DFT results

r2SCAN meta-GGA run on CsRb2CdF5 in Immm, under biaxial strain of -1.5% in the (100) plane finished: V/N = 20.5 Å³/atom
r²SCAN-L run on Sn2C13Si in P3m1 (remark: doubtful: it includes the strain energy of another functional's geometry) finished: E_f = 0.87 eV/atom
r²SCAN+SOC run on PdPt3Se8 in R-3 finished: mean density of states in a window of roughly ±0.4 eV centred on EF = 0.606 states/eV per atom
r2SCAN meta-GGA run on Ti2Pd3 in Cmcm finished: a-axis length = 14.28 Å, length of lattice vector b = 4.693 Å, c = 4.598 Å, volumetric mass density = 8.946 g cm⁻³, mean NN distance = 2.625 Å [measured: a = 14.33, b = 4.64, c = 4.61 Å (diffraction, on the paper's own axes)]
r²SCAN+rVV10 run on Hf6HgBi2 in P-62m finished: E_f = -0.16 eV/atom
HSE06 hybrid DFT run on PbCd2ZnSe4 in P1 finished: V/N = 27.2 Å³/atom
r2SCAN meta-GGA run on MoTa2Se4 in C2/m finished: mean density of states in a window of roughly ±0.2 eV centred on EF = 0.512 states/eV per atom
SCAN run on NaCuIn2Se4 in Ama2 finished: calculated band gap = 0.00 eV